DFT results

Task: estimate the DFT-r2SCAN result for IrInS (P21/c).
Answer: average volume per atom 18.5 Å3/atom

Q: What does DFT-r2SCAN give for Pd2CoFe (I4/mmm)?
A: The average volume per atom is 13.4 Å3/atom.

Task: estimate the DFT-r2SCAN result for Mn3Ni2Al (P4/mmm).
Answer: average volume per atom 13.1 Å3/atom

Task: estimate the DFT-r2SCAN result for Be8Co17Nb4Si11 (R3m).
Answer: average volume per atom 11.0 Å3/atom

Task: estimate the r2SCAN+rVV10 result for CsBr2F (Amm2).
Answer: average volume per atom 34.7 Å3/atom

Task: estimate the DFT-r2SCAN result for LiGdS2 (R-3m).
Answer: average volume per atom 20.9 Å3/atom

Task: estimate the DFT-r2SCAN result for CuRuCe (Pnma).
Answer: average volume per atom 17.9 Å3/atom

As measured, Ti3Na2O7 (P21/m) has a volume of 12.16 Å³/atom (diffraction).
Task: estimate the DFT-r2SCAN result for Ti3Na2O7 (P21/m).
Answer: average volume per atom 12.1 Å3/atom

Task: estimate the DFT-r2SCAN result for IrLiSi (P4/nmm).
Answer: average volume per atom 16.3 Å3/atom

Task: estimate the r2SCAN+rVV10 result for Mn2BaAs2 (I4/mmm).
Answer: average volume per atom 22.9 Å3/atom

Q: What does r2SCAN+rVV10 give for Al2HgTe4 (I-42m)?
A: The average volume per atom is 31.9 Å3/atom.

Q: What does DFT-r2SCAN give for ThCuRbS3 (Cmcm)?
A: The average volume per atom is 26.4 Å3/atom.

Q: What does DFT-r2SCAN give for In4IrNa (Fmmm) (treated as non-magnetic)?
A: The average volume per atom is 23.7 Å3/atom.

Q: What does r2SCAN+rVV10 give for PtCaSb (Pnma)?
A: The average volume per atom is 22.0 Å3/atom.

Q: What does DFT-PBE give for Al12Ba5 (Immm)?
A: The average volume per atom is 28.9 Å3/atom.

Measurements on YTl3 (Pm-3m) find a volume of 25.63 Å³/atom (diffraction).
Task: estimate the DFT-r2SCAN result for YTl3 (P63/mmc).
Answer: average volume per atom 26.7 Å3/atom

Task: estimate the DFT-r2SCAN result for LaFe5As3 (P21/m).
Answer: average volume per atom 16.1 Å3/atom

Q: What does r2SCAN+rVV10 give for CuSr2O4 (I4/mmm)?
A: The average volume per atom is 12.8 Å3/atom.

Q: What does DFT-r2SCAN give for Ga2Ni4FeMn (R-3m)?
A: The average volume per atom is 11.8 Å3/atom.

Q: What does r2SCAN+rVV10 give for Sr2CaI6 (P42/mnm)?
A: The average volume per atom is 45.8 Å3/atom.

Q: What does DFT-PBE give for NaVN2 (P41212)?
A: The average volume per atom is 14.1 Å3/atom.

Task: estimate the DFT-r2SCAN result for MnZn3S4 (P3m1).
Answer: average volume per atom 20.0 Å3/atom

Task: estimate the DFT-r2SCAN result for RhRu(PO4)2 (C2/m).
Answer: average volume per atom 10.8 Å3/atom

Q: What does DFT-r2SCAN give for ReCoP (Pnma)?
A: The average volume per atom is 11.7 Å3/atom.

Task: estimate the DFT-r2SCAN result for RhPdKF6 (P4mm).
Answer: average volume per atom 15.5 Å3/atom

Task: estimate the DFT-r2SCAN result for CoBa2SbO6 (I4/mmm).
Answer: average volume per atom 13.4 Å3/atom

In the lab, Ga2S3 (Cc) shows a volume of 21.34 Å³/atom (294 K, diffraction).
Q: What does r2SCAN+rVV10 give for alpha′-Ga2S3 (Cc)?
A: The average volume per atom is 21.5 Å3/atom.

Q: What does r2SCAN+rVV10 give for Si2O3(OH)2·3H2O (P1)?
A: The average volume per atom is 10.9 Å3/atom.

Q: What does DFT-r2SCAN give for SrPt2ZnIn2 (P6/mmm) (no spin)?
A: The average volume per atom is 21.0 Å3/atom.

Task: estimate the DFT-r2SCAN result for ScRhS3 (C2/m).
Answer: average volume per atom 19.2 Å3/atom

When AuBr (I41/amd) is measured, the volume is 27.85 Å³/atom (diffraction).
Task: estimate the r2SCAN+rVV10 result for I-AuBr (I41/amd).
Answer: average volume per atom 27.6 Å3/atom

Q: What does DFT-PBE give for Be2Pd2Sr (Fddd)?
A: The average volume per atom is 17.9 Å3/atom.